DFT results

DFT (PBEsol) predicts that W3MoC4 [P-6m2] has an e-ph-limited resistivity at 300 K, minimised over current direction of 10.08 μΩ cm, a ρ$_{max}$/ρ$_{min}$ over crystal directions of 1.06 and a resistivity of a square wire of width 8 nm at 300 K of 28.1 μΩ cm.
HSE06 hybrid DFT gives tetragonal double perovskite Sr$_2$CaWO$_6$ a calculated lowest direct bandgap of 4.64 eV, a mass density of 5.95 g/cm³ and a signed distance to the hull of all other phases (positive above) of 19 meV/atom. In the lab, Sr2CaWO6 (P21/c) shows an optical gap of 3.6 eV (at room temperature, from the onset of optical absorption).
r2SCAN meta-GGA gives CsGaO2 [P-62c] a cell volume per atom of 22.2 A^3/atom.
r2SCAN with independent particles and HSE06's gap, where absorption reaches 1 per μm predicts that tetragonal HgNbO$_3$ [I4$_1$22, tetragonal] has an absorption onset (α = 1 μm⁻¹) of 3.96 eV.
r2SCAN+rVV10 predicts that tetragonal La$_2$SnS$_4$ [I-42d, tetragonal] has a heat of formation of -1.91 eV atom⁻¹.
HSE06 hybrid DFT predicts that rhombohedral In$_3$O$_3$(BO$_3$) [R3, rhombohedral] has a calculated lowest direct bandgap of 2.53 eV.
DFT (PBEsol) predicts that orthorhombic Li$_2$HgSCl$_2$ [Cmc2$_1$, orthorhombic] has a heat of formation of -1.26 eV atom⁻¹.
r2SCAN meta-GGA predicts that trigonal NaBe$_2$P$_2$ [P-3m1, trigonal] has a net magnetic moment μ of 0.00 μ_B/atom.
DFT (PBEsol) predicts that rhombohedral Ba$_4$ThTi$_3$O$_{12}$ [R3m, rhombohedral] has a cell volume per atom of 14.3 A^3/atom.
r2SCAN meta-GGA predicts that tetragonal Na$_2$SbO(PO$_4$) [P4/nmm, tetragonal] has a cell volume per atom of 14.2 A^3/atom.
r2SCAN meta-GGA gives tetragonal Ac$_2$MgO$_4$ [I4/mmm, tetragonal] a cell volume per atom of 14.7 A^3/atom.
r2SCAN+rVV10 gives tetragonal SnClF [P4/nmm, tetragonal] a cell volume per atom of 19.3 A^3/atom. Experimentally, SnClF (Pnma) has a volume of 22.59 Å³/atom (diffraction).